formula  space group  case  theory  remark  result  experiment
B2 GdMg  Pm-3m  -  DFT-r2SCAN  -  atomic volume 28.0 Å3/atom  volume 27.96 Å³/atom (diffraction)
Ni4GeSi3  R3  under biaxial strain of -1.5% in the (0001) plane  DFT-PBEsol  -  atomic volume 11.4 Å3/atom  -
SnSiGe2  P-4m2  -  DFT-HSE06  doubtful: the step to a band edge, which was taken from another method's bands, may not hold here  calculated band gap 0.60 eV  -
Hf2ZrNbO8  P-4m2  -  MACE-MPA-0 (machine-learned potential)  without LO-TO splitting  highest optical phonon frequency at Γ 656 cm⁻¹  -
LiNO3  R-3c  -  MACE-MPA-0 (machine-learned potential)  -  lowest Γ-point phonon frequency excluding acoustic modes (imaginary reported as negative) 105.8 cm⁻¹  -
V2O5  -  sheet  DFT-r2SCAN  -  calculated E_g^dir 2.768 eV  -
Cd3B2Ge3C2  P-6m2  external pressure of 6 GPa  DFT-r2SCAN  -  calculated band gap 0.00 eV  -
NaLaSn2O6  Imm2  -  HSE06@PBE  -  calculated E_g^dir 3.828 eV  -
BiSb3SeTe5  Cm  -1.2% biaxial strain in the (100) plane  PBE+D3(BJ)  -  atomic volume 30.7 Å3/atom  -
InGa3SeS3  P3m1  -  PBE+D3(BJ)  without LO-TO splitting  highest optical phonon frequency at Γ 336 cm⁻¹  -
α-Si3N4  -  under biaxial strain of +3% in the (11-20) plane  DFT-PBE  doubtful  hole eff. mass (directional harmonic avg.) 1.512 m0  -
In4P2BiSb  Cm  -  r2SCAN+rVV10  -  average DOS within approximately ±0.2 eV of the Fermi level 0.055 states/eV per atom  -
CdZnSeTe  Pm  +1% biaxial strain in the (001) plane  PET-MAD-S 1.6+D3(BJ) (machine-learned potential)  -  atomic volume 28.3 Å3/atom  -
delta3-MoN  -  under biaxial strain of +0.5% in the (0001) plane  DFT-r2SCAN  -  average DOS within approximately ±0.4 eV of the Fermi level 0.380 states/eV per atom  -
InAlN2  P3m1  under biaxial strain of +0.75% in the (0001) plane  SevenNet-0 (machine-learned potential)  -  atomic volume 13.4 Å3/atom  -
GeScSb3S7  P3m1  -  rVV10  -  density ρ 4.122 g cm⁻³; average distance from each atom to its closest neighbor 2.682 angstrom; a-axis length 3.905 angstrom; c-axis lattice parameter 21.58 angstrom; mean bond length between the Sc site and its 6 nearest neighbours 2.656 angstrom  -